When AgCuAl2O4 (P-6m2) (+1% biaxial strain in the (0001) plane) is calculated with PET-OMAD-S (machine-learned potential), the volume is 10.6 Å³/atom.
We ran vdW-DF2 on ZrPtNi4 (F-43m) (at 2.5 GPa) and found that its volume is 13.8 Å³/atom.
When CaRh2GaGe (I4mm) is calculated with optB86b-vdW, the volume is 18.0 Å³/atom.
When rock-salt ScSe (Fm-3m) (+2% biaxial strain in the (001) plane) is calculated with DFT-PBEsol, the volume is 20.3 Å³/atom. As measured, unstrained ScSe (Fm-3m) has a volume of 20.09 Å³/atom (diffraction).
We ran DFT (LDA) on In3Al2P2Sb3 (R3m) (+3% biaxial strain in the (0001) plane) and found that its volume is 29.1 Å³/atom.
We ran DFT-PBEsol on LiBaSF (P4/nmm) and found that its volume is 19.2 Å³/atom.
When YInSe3 (R3m) is calculated with rev-vdW-DF2, the volume is 28.6 Å³/atom.
We ran vdW-DF3-opt2 on SrAg2Te2 (I4/mmm) and found that its volume is 27.2 Å³/atom.
We ran PET-OMat-S (machine-learned potential) on Sr2CuIn3 (Cm) and found that its volume is 28.1 Å³/atom.
When NiAs-type CrSe is calculated with MACE-MPA-0 (machine-learned potential) (remark: not the ground state), the volume is 19.1 Å³/atom. When it is measured, the volume is 17.69 Å³/atom (diffraction).
When paramontroseite VO2 (+2% biaxial strain in the (001) plane) is calculated with DFT-r2SCAN, the volume is 10.8 Å³/atom. In the lab, unstrained VO2 (Pnma) shows a volume of 11.21 Å³/atom (diffraction).
We ran DFT-PBEsol on GaAl3N2Bi2 (Cmm2) and found that its volume is 19.7 Å³/atom.
We ran DFT-PBEsol on CaYNi2As2 (P-3m1) and found that its volume is 18.2 Å³/atom.
We ran DFT-PBEsol on MgCN2 (R-3m) and found that its volume is 10.8 Å³/atom.
When W2SO5 (P4mm) (+1% biaxial strain in the (110) plane) is calculated with DFT-PBEsol (remark: doubtful: it relaxed to a cell whose proportions differ from the given one's by over 8%), the volume is 18.2 Å³/atom.
When Li3VSe4 (P-43m) is calculated with PET-OMat-S (machine-learned potential), the volume is 30.0 Å³/atom.
We ran DFT-r2SCAN on Rb2HgSe (Fm-3m) and found that its volume is 35.3 Å³/atom.
We ran DFT-HSE06 on double perovskite Ba2ScSbO6 and found that its volume is 13.8 Å³/atom.
When NbW (Fd-3m) (-2% uniaxial strain along [001]) is calculated with DFT-r2SCAN, the volume is 16.6 Å³/atom.
We ran BLYP on YZrZnCd (I4/mmm) and found that its volume is 23.3 Å³/atom.
We ran DFT-PBEsol on SnSi3 (P-4m2) and found that its volume is 23.2 Å³/atom.
When CaSbO2Cl (P2_1/m) is calculated with DFT-PBEsol, the volume is 18.7 Å³/atom.
We ran DFT-PBEsol on TiRu3 (P63/mmc) and found that its volume is 13.8 Å³/atom.
We ran PET-OMat-S (machine-learned potential) on NiBi2 (C2/m) and found that its volume is 24.2 Å³/atom.
We ran DFT-PBEsol on Ag2Al2SSe3 (C2) and found that its volume is 23.1 Å³/atom.
We ran MACE-MPA-0+D3(BJ) (machine-learned potential) on Sn2AuI7 (P-1) and found that its volume is 37.7 Å³/atom.
We ran BEEF-vdW on Sn2NbS3Se3 (P3m1) (at 2 GPa) and found that its volume is 23.2 Å³/atom.
We ran rev-vdW-DF2 on 2H-SnS2 and found that its volume is 23.0 Å³/atom.
We ran OFR2 on TaWCu2 (Pm) and found that its volume is 14.1 Å³/atom.
When HfPd5Zn (P4/mmm) is calculated with PET-OMat-S (machine-learned potential), the volume is 16.5 Å³/atom.
When Mg4Se3S (P6_3mc) is calculated with PET-OMat-S (machine-learned potential), the volume is 25.9 Å³/atom.
We ran rVV10 on TaWSe3Te (P3m1) (+1.5% biaxial strain in the (0001) plane) and found that its volume is 24.0 Å³/atom.